Simulation summary

- CuAu-ordered CuInS$_{2}$ (space group P-4m2, no. 115): PBE0 computed largest energy gap near the Fermi level 1.766 eV, computed highest occupied to lowest unoccupied eigenvalue gap 1.766 eV [measured: CuInS2 (chalcopyrite, I-42d): band gap = 1.53 eV (single crystal, 300 K, spectroscopic ellipsometry)]
- ordered Mg$_{0.125}$Zn$_{0.875}$O (space group Amm2, no. 38): RPBE computed largest energy gap near the Fermi level 1.036 eV, computed highest occupied to lowest unoccupied eigenvalue gap 1.036 eV
- scandium indium aluminum nitride Sc$_{3}$In$_{2}$AlN$_{6}$ (space group C2/m, no. 12), C$_{N}$ defect (next to 2 Al, 1 In and 3 Sc), 16.7% C doping: GGA-PBE computed largest energy gap near the Fermi level 1.187 eV, computed highest occupied to lowest unoccupied eigenvalue gap 0.000 eV
- stishovite (SiO$_{2}$), Sb$_{Si}$ defect, 1 of 8 replaced: HSEsol computed largest energy gap near the Fermi level 3.316 eV, computed highest occupied to lowest unoccupied eigenvalue gap 0.000 eV [measured: undoped SiO2 (P42/mnm): optical gap = 8.75 eV (single crystal, 290 K, optical absorption threshold)]
- TlSe-type TlInTe$_{2}$: revTPSS computed largest energy gap near the Fermi level 0.702 eV, computed highest occupied to lowest unoccupied eigenvalue gap 0.702 eV [measured: band gap = 0.86 eV (indirect)]
- ordered Ge$_{0.25}$Si$_{0.75}$O$_{2}$ (space group Cmmm, no. 65), He$_{i}^{0}$ defect, supercell of 24 atoms: DFT-LDA computed largest energy gap near the Fermi level 3.978 eV, computed highest occupied to lowest unoccupied eigenvalue gap 3.978 eV
- La1 O9 P3 (space group C222$_{1}$, no. 20), N$_{O}$ defect (site 4 of 5), 1 of 18 replaced: HSE06@PBE computed largest energy gap near the Fermi level 4.207 eV, computed highest occupied to lowest unoccupied eigenvalue gap 2.604 eV, total spin moment per cell 1 Bohr magnetons
- ordered W$_{0.75}$Mo$_{0.25}$S$_{2}$ (space group Pmm2, no. 25), V$_{S}^{0}$ defect (site 3 of 4), supercell of 24 atoms: HSE06@PBE computed largest energy gap near the Fermi level 0.967 eV, computed highest occupied to lowest unoccupied eigenvalue gap 0.967 eV [measured: W0.75Mo0.25S2 (alloy, P63/mmc): band gap = 2.27 eV (1 layer, 300 K, scanning tunnelling spectroscopy)]
- ordered Mg$_{0.5}$Zn$_{0.5}$O (space group R3m, no. 160), biaxial ε$_{∥}$ = +3% in (0001) ∥ {111}_cubic: PBE0@PBE computed largest energy gap near the Fermi level 3.974 eV, computed highest occupied to lowest unoccupied eigenvalue gap 3.974 eV [measured: Mg0.5Zn0.5O (alloy, P63mc): band gap = 4.5 eV (film)]
- ordered Ge$_{0.125}$Si$_{0.875}$ (space group Pmm2, no. 25), As$_{Ge}$ defect, 1 of 4 replaced: DFT-LDA computed largest energy gap near the Fermi level 0.263 eV, computed highest occupied to lowest unoccupied eigenvalue gap 0.000 eV
- ordered Ge$_{1.5}$Si$_{1.5}$N$_{4}$ (space group P-6, no. 174): PBEsol+D3(BJ) computed largest energy gap near the Fermi level 3.345 eV, computed highest occupied to lowest unoccupied eigenvalue gap 3.345 eV
- ordered AlSe$_{0.75}$S$_{0.25}$ (space group P3m1, no. 156), Ge$_{Al}$ defect (site 4 of 4), 1 of 16 replaced: DFT-LDA computed largest energy gap near the Fermi level 0.691 eV, computed highest occupied to lowest unoccupied eigenvalue gap 0.000 eV
- Mo1 S2 Se2 W1 (space group P3m1, no. 156), As$_{Se}$ defect (next to 3 Mo), 1 of 8 replaced: DFT-LDA computed largest energy gap near the Fermi level 0.533 eV, computed highest occupied to lowest unoccupied eigenvalue gap 0.000 eV [measured: Mo1 S2 Se2 W1 (alloy, P63/mmc): optical gap = 1.74 eV (nanostructure, UV-Vis absorbance)]
- ZrO2 (space group Pca21), neutral O vacancy (4-fold site), 24-atom cell: HSE06@PBE computed largest energy gap near the Fermi level 3.269 eV, computed highest occupied to lowest unoccupied eigenvalue gap 1.951 eV [measured: undoped ZrO2 (P21/c): band gap = 5.5 eV]
- Al3 As2 Ga2 P3 (space group Cm, no. 8), V$_{Al}^{0}$ defect (next to 4 As), supercell of 30 atoms: TPSS (remark: doubtful) computed largest energy gap near the Fermi level 0.786 eV
- zinc blende AlAs (space group F-43m, no. 216), P$_{As}$ defect, 1 of 16 replaced: HSE06@PBE computed largest energy gap near the Fermi level 2.063 eV, computed highest occupied to lowest unoccupied eigenvalue gap 2.063 eV [measured: undoped AlAs (F-43m): band gap = 2.16 eV]
- tungsten selenide WSe$_{2}$, Nb$_{W}$ defect in a sheet, 25% Nb doping: GGA-PBEsol computed largest energy gap near the Fermi level 1.376 eV, computed highest occupied to lowest unoccupied eigenvalue gap 0.000 eV
- lead mercury sulfide PbHgS$_{2}$ (space group R3m, no. 160): r²SCAN computed largest energy gap near the Fermi level 1.109 eV, computed highest occupied to lowest unoccupied eigenvalue gap 1.109 eV
- Al3 B2 In1 N6 (space group P1, no. 1): r²SCAN computed largest energy gap near the Fermi level 3.696 eV, computed highest occupied to lowest unoccupied eigenvalue gap 3.696 eV
- magnesite (MgCO$_{3}$): GLLB-SC computed largest energy gap near the Fermi level 8.545 eV, computed highest occupied to lowest unoccupied eigenvalue gap 8.545 eV
- zinc gallium aluminum oxide ZnGaAlO$_{4}$ (space group Imma, no. 74), Ag$_{Zn}$ defect, 1 of 4 replaced: PBE+D3(BJ) computed largest energy gap near the Fermi level 1.994 eV, computed highest occupied to lowest unoccupied eigenvalue gap 0.000 eV
- KH3F4 (space group R-3c), neutral K vacancy, 32-atom cell: GGA-PBE computed largest energy gap near the Fermi level 7.519 eV, computed highest occupied to lowest unoccupied eigenvalue gap 0.000 eV
- sodium lithium fluoride NaLi$_{2}$F$_{3}$ (space group P2$_{1}$/m, no. 11): r2SCAN+D3(BJ) computed largest energy gap near the Fermi level 8.514 eV, computed highest occupied to lowest unoccupied eigenvalue gap 8.514 eV
- indium gallium zinc oxide InGaZnO$_{4}$ (space group R3m, no. 160), V$_{O}^{0}$ defect (next to 3 Ga), supercell of 28 atoms: GGA-PBEsol computed largest energy gap near the Fermi level 1.450 eV, computed highest occupied to lowest unoccupied eigenvalue gap 1.450 eV [measured: undoped InGaZnO4 (R-3m): band gap = 3.27 eV (powder, optical gap)]
- Mo1 Se2 Te2 W1 (space group P3m1, no. 156), W$_{Te}^{0}$ defect (next to 3 Mo), supercell of 24 atoms: DFT-LDA computed largest energy gap near the Fermi level 0.392 eV, computed highest occupied to lowest unoccupied eigenvalue gap 0.000 eV
- scandium indium oxide ScIn$_{3}$O$_{6}$ (space group R3, no. 146), Ga$_{In}$ defect (site 1 of 3), 1 of 9 replaced: GGA-PBE computed largest energy gap near the Fermi level 2.056 eV, computed highest occupied to lowest unoccupied eigenvalue gap 2.056 eV
- lithium tantalum niobium oxide Li$_{2}$TaNbO$_{6}$ (space group R3, no. 146), V$_{O}^{0}$ defect (site 2 of 2), supercell of 40 atoms: HSE06@PBE computed largest energy gap near the Fermi level 4.088 eV, computed highest occupied to lowest unoccupied eigenvalue gap 1.155 eV
- GeSi2 (space group P3m1), Sb substituting for Ge (next to 3 Ge and 1 Si), 1 in 12: GGA-PBE computed largest energy gap near the Fermi level 0.384 eV, computed highest occupied to lowest unoccupied eigenvalue gap 0.000 eV
- thortveitite-type In$_{2}$Si$_{2}$O$_{7}$: GGA-PBEsol computed largest energy gap near the Fermi level 2.847 eV, computed highest occupied to lowest unoccupied eigenvalue gap 2.847 eV
- ordered Cs$_{0.25}$Rb$_{0.75}$H (space group Pm-3m, no. 221), H$_{i}^{0}$ defect, supercell of 32 atoms: PBE+D3(BJ) computed largest energy gap near the Fermi level 1.690 eV, computed highest occupied to lowest unoccupied eigenvalue gap 0.035 eV
- C5 Si3 (space group P-43m, no. 215): DFT-LDA computed largest energy gap near the Fermi level 1.376 eV, computed highest occupied to lowest unoccupied eigenvalue gap 1.376 eV
- α-quartz GeO$_{2}$ (space group P3$_{1}$21, no. 152), In$_{Ge}$ defect, 1 of 9 replaced: DFT-LDA computed largest energy gap near the Fermi level 2.785 eV, computed highest occupied to lowest unoccupied eigenvalue gap 0.000 eV [measured: undoped GeO2 (hexagonal, quartz type, P3121): band gap = 6.6 eV]